First-principles data

| Crystal | Symmetry | Case | Theory | Remark | Result | lab value |
|---|---|---|---|---|---|---|
| cubic Ag2O | Pn-3m | at 3 GPa | PBE | doubtful: the gap is so narrow that the bands may be crossed or inverted | theoretical electronic band gap 0.1 eV | Ag2O (Pn-3m) at ambient pressure: band gap 1.46 eV |
| B2 CoAl | - | - | PBEsol | - | volume per atom 11 Å³ per atom | - |
| Cs3BrCl2 | P-3m1, No. 164 | - | PBEsol | - | bulk elastic modulus 17 GPa | - |
| L12 ZrIr3 | Pm-3m | - | PET-OMAD-S (machine-learned potential) | - | longitudinal acoustic velocity (polycrystalline average) 5.036 km s⁻¹; shear sound speed (polycrystalline) 2.869 km s⁻¹; Debye temperature (elastic) 383.3 K | - |
| B1 LiCl | - | - | HSE06@PBE | - | theoretical lowest direct band-gap energy E_dir 7.879 eV | band gap 9.4 eV (NaCl structure) |
| AuCu2In | P3m1, No. 156 | - | PW91 | doubtful | average electron speed at the Fermi level 8.908 10⁵ m/s | - |
| RuNiGe2 | P4/mmm, No. 123 | - | PBEsol | - | density 9.730 g/cm3; avg. NN distance rNN 2.551 Å; a-axis lattice constant 3.012 Å; c-axis length 5.738 Å; mean distance between the germanium site and the 14 closest atoms 2.738 Å | - |
| Pt | - | - | MACE-MPA-0 (machine-learned potential) | - | G_VRH 49.09 GPa; Hill-averaged Young's modulus 138.2 GPa; c11 292.8 GPa; c12 228.8 GPa; c44 65.46 GPa; Poisson's ratio (Voigt–Reuss–Hill average) 0.408 | shear modulus 61 GPa (polycrystal, 291 K, pure, cast), Young's modulus 173 GPa (293 K, 99.9% Pt), C11 358 GPa (extrapolated to 0 K), C12 251 GPa (fcc), C44 77 GPa (fcc), Poisson's ratio 0.377 |
| alpha-LiGaO2 | R-3m, No. 166 | - | PBEsol | - | theoretical electronic band gap 4.0 eV | LiGaO2 (Pna21): band gap 5.6 eV (powder, optical band gap) |
| MgO | - | +1.5% shear strain between [110] and [001] | GW (G0W0 from PBE) | - | theoretical electronic band gap 7.1 eV | unstrained MgO (Fm-3m): band gap 7.8 eV (direct) |
| AgCuAl2 | Pmm2, No. 25 | - | PBEsol | - | Poisson's ratio (Voigt–Reuss–Hill average) 0.341; longitudinal acoustic velocity (polycrystalline average) 5.144 km s⁻¹; shear sound speed (polycrystalline) 2.529 km s⁻¹; Debye temperature (elastic) 344.8 K | - |
| zinc-blende InP | F-43m | -1% biaxial strain in the (110) plane | PBE0@PBE | - | theoretical lowest direct band-gap energy E_dir 2.007 eV | unstrained InP (F-43m): band gap 1.42 eV |
| tetragonal TlInSe2 | I4/mcm, No. 140 | - | LDA | - | lowest Γ-point phonon frequency excluding acoustic modes (imaginary reported as negative) 14.64 cm^-1 | - |
| A15 V3Ge | - | - | PET-OMAD-S (machine-learned potential) | without LO-TO splitting | highest optical phonon frequency at Γ 266 cm^-1 | - |
| Al2AsSb | P-4m2, No. 115 | -0.75% biaxial strain in the (001) plane | PET-OMat-S (machine-learned potential) | - | volume per atom 27 Å³ per atom | - |
| AuIn2Sn | P-6m2, No. 187 | - | PBE | - | electronic density of states near the Fermi level (within about 0.2 eV) 0.448 states/eV per atom | - |
| W3Ag | Pm-3m, No. 221 | - | PBEsol | - | formation energy 0.5 eV atom⁻¹ | - |
| Li8TeO3 | Pm-3m, No. 221 | - | PBEsol | - | average ε∞ 3.862; directionally averaged long-wavelength refractive index 1.965; birefringence (ne − no) 0.000 | - |
| Ge3Si | P3m1, No. 156 | -4.5% biaxial strain in the (0001) plane | PBEsol | - | G_VRH 49.85 GPa; Hill-averaged Young's modulus 128.5 GPa; c11 182.7 GPa; c12 74.54 GPa; c13 50.13 GPa; c33 198.2 GPa | - |
| antifluorite Na2O | - | at 15 GPa | PBEsol | without LO-TO splitting | highest optical phonon frequency at Γ 411 cm^-1 | - |
| w-BN | P63mc, No. 186 | - | PBE | - | volume per atom 6 Å³ per atom | BN (F-43m): volume 5.91 Å³/atom (diffraction) |
| hcp Y | P63/mmc | +1.5% biaxial strain in the (0001) plane | PBEsol | without LO-TO splitting | highest optical phonon frequency at Γ 160 cm^-1 | - |
| cubic BAs | - | at 12 GPa | PET-OMat-S (machine-learned potential) | - | average lattice thermal conductivity at 300 K 1070 W/mK; directionally averaged lattice thermal conductivity at 300 K without isotope scattering 1191 W/mK | BAs (zincblende, F-43m) at ambient pressure: thermal conductivity 1260 W/(m K) (single crystal, 298 K, isotopically pure 10B, highest of many spots, time-domain thermoreflectance) |
| CdZn2Sb2 | P-3m1, No. 164 | - | PBE+D3(BJ) | - | volume per atom 24 Å³ per atom | - |
| 2H-YCuO2 | - | - | PBEsol | - | density 5.082 g/cm3; avg. NN distance rNN 1.921 Å; a-axis lattice constant 3.512 Å; c-axis length 11.29 Å; mean distance between the copper site and the 2 closest atoms 1.806 Å | a = 3.522, c = 11.42 Å (powder) |
| ZnO | F-43m, No. 216 | +0.75% biaxial strain in the (001) plane | PBEsol | - | volume per atom 12 Å³ per atom | unstrained ZnO (P63mc): volume 11.90 Å³/atom (293 K, diffraction) |
| L10 PdZn | - | - | PBEsol | without LO-TO splitting | highest optical phonon frequency at Γ 215 cm^-1 | - |
| PdNiSn2 | P-3m1 | - | PET-OMat-S (machine-learned potential) | - | G_VRH 35.27 GPa; Hill-averaged Young's modulus 95.32 GPa; c11 136.4 GPa; c12 97.45 GPa; c13 82.77 GPa; c33 162.8 GPa | - |
| AlB2-type NbB2 | P6/mmm | at 2 GPa | PBEsol | - | electronic density of states near the Fermi level (within about 0.2 eV) 0.336 states/eV per atom; average electron speed at the Fermi level 8.302 10⁵ m/s; ħω_p (directional average) 8.559 eV; intraband plasma energy for polarisation parallel to the basal plane 8.405 eV; ωp ∥ c 8.858 eV; bulk resistivity × MFP, directional mean 6.011 10⁻¹⁶ Ω m² | - |
| cubic Laves phase ZrZn2 | - | -3% uniaxial strain along [001] | PBEsol | - | density 7.741 g/cm3; avg. NN distance rNN 2.681 Å; d_min(Zn–first shell) 2.547 Å; maximum first-shell Zn–neighbour separation r_max 2.597 Å; strain averaged over the two transverse directions 0.926 % | unstrained ZrZn2 (cubic, Fd-3m): density 7.16 g/cm³ |
| C15 Laves phase TaV2 | - | - | MACE-MPA-0 (machine-learned potential) | - | formation energy -0.1 eV atom⁻¹ | - |
| rock-salt ScSb | Fm-3m | - | PBEsol | - | electronic density of states near the Fermi level (within about 0.2 eV) 0.185 states/eV per atom; average electron speed at the Fermi level 6.842 10⁵ m/s; ħω_p (directional average) 3.050 eV; bulk resistivity × MFP, directional mean 37.30 10⁻¹⁶ Ω m² | - |